DFT results

DFT (r2SCAN) run on Ag3NaS4Sr2 (Cm, no. 8) finished: density = 4.748 g/cm³, mean distance to the nearest neighbour = 2.713 Å, lattice constant a = 15.94 Å, lattice constant b = 4.317 Å, lattice constant c = 7.468 Å, β of the conventional cell = 117.8 °
DFT (PBEsol) run on cubic perovskite O3SiSr finished: volume = 9.8 Å³/atom; vs measured: O3SiSr (C2/c): volume = 14.92 Å³/atom (293 K, diffraction)
hybrid DFT (HSE06) run on Ga2Y (Cmcm, no. 63), on the lattice of ScGa2 finished: calculated band gap = 0.00 eV; vs measured: unstrained Ga2Y (C32, P6/mmm): band gap = 0 eV (a metal, no gap)
DFT (r2SCAN) run on CsRbAuSb (P21/m) finished: formation energy = -0.63 eV/atom
PET-OMat-S (machine-learned potential) run on Ba2HfS2Te2 (I4/mmm, no. 139) finished: elastic constant C44 = 12.58 GPa, Poisson's ratio (Hill average) = 0.278, longitudinal speed of sound in a polycrystal = 3.572 km/s, transverse speed of sound in a polycrystal = 1.980 km/s, elastic Debye temperature = 207.2 K
HISS run on AsPdRu (P4/nmm, no. 129) finished: calculated band gap = 0.00 eV
DFT (r2SCAN) run on ordered W0.5Mo0.5Si0.25Ge1.75 (I4mm, no. 107) finished: volume = 14.8 Å³/atom
DFT (LDA) run on rhombohedral GaLaO3, +2.4% uniaxial strain along [1-100] finished: calculated band gap = 3.32 eV; vs measured: unstrained GaLaO3 (orthorhombic perovskite, Pnma): band gap = 4.4 eV
r2SCAN+rVV10 run on CoFe2Ni2Pt (P4mm, no. 99) finished: calculated band gap = 0.00 eV
DFT (r2SCAN) run on Al3CuNi2 (Cmmm, no. 65), at 5 GPa finished: volume = 11.7 Å³/atom
rev-vdW-DF2 run on ordered GaMo0.5W0.5O4F (P-4m2, no. 115) finished: calculated band gap = 3.32 eV
DFT (r2SCAN) run on Ga3PSb2 (P3m1), at 0.5 GPa finished: lattice constant a = 4.171 Å, lattice constant c = 10.23 Å, density = 5.210 g/cm³, mean distance to the nearest neighbour = 2.498 Å, shortest distance from Ga to its first shell of neighbours = 2.356 Å, longest distance from Ga to its first shell of neighbours = 2.650 Å
DFT (PBEsol) run on AlGeRe6 (Pm-3, no. 200) finished: Poisson's ratio (Hill average) = 0.388, longitudinal speed of sound in a polycrystal = 4.849 km/s, transverse speed of sound in a polycrystal = 2.078 km/s, elastic Debye temperature = 286.8 K
DFT (LDA) run on F6Li2Sn (P-31m, no. 162) finished: calculated smallest direct gap = 4.982 eV
DFT (PBEsol) run on CSiSn (Imm2, no. 44), +2.4% biaxial strain in the (001) plane, other dimensions held finished: density of states within about 0.2 eV of the Fermi level = 0.211 states/eV per atom, energy relative to the unstrained cell = 14.51 meV/atom, mean in-plane stress, positive in tension = 5.418 GPa
WC run on PbS2 (Pnnm, no. 58) finished: calculated smallest direct gap = 0.838 eV